crystal, space group, system, method, remark, volume per atom [Å³ per atom], measured
Nb6AlAs, Pm-3, -, LAK, -, 18, -
TiSiO4, P2, +0.75% uniaxial strain along [010], SevenNet-0 (machine-learned potential), -, 17, -
AlB3N4, "Imm2, No. 44", pressure: 1.5 GPa, GFN1-xTB (tight binding), doubtful: it relaxed to a cell whose proportions differ from the given one's by over 8%, 11, -
ordered Si0.75Ge0.25O2, "Cmmm, No. 65", -, rigid-ion Morse (force field), -, 9, -
SrMgSe2, R-3m, +1.5% biaxial strain in the (0001) plane, PBEsol, -, 25, -
Al6Cu2Co, "I4/mmm, No. 139", pressure: 3 GPa, PET-MAD-S 1.6 (machine-learned potential), -, 15, -
monoclinic Ga2O3, -, (001)-plane biaxial strain: +2.4%, optB88-vdW, -, 11, "unstrained Ga2O3 (C2/m): volume = 10.44 Å³/atom (273 K, diffraction)"
B2 CoTi, -, -, PBE, -, 13, -
Ni4CoMn3, "Cmmm, No. 65", (001)-plane biaxial strain: -0.8%, PET-OMat-S (machine-learned potential), -, 12, -
LuAlO3, "P3m1, No. 156", -, SevenNet-l3i5+D3(BJ) (machine-learned potential), -, 12, -
SnBaGe3O9, "P-6c2, No. 188", pressure: 8 GPa, PET-MAD-S 1.6 (machine-learned potential), -, 14, SnBaGe3O9 (P-6c2) at ambient pressure: volume = 15.04 Å³/atom (diffraction)
CuCo, "P63/mmc, No. 194", -, MEAM (force field), -, 12, -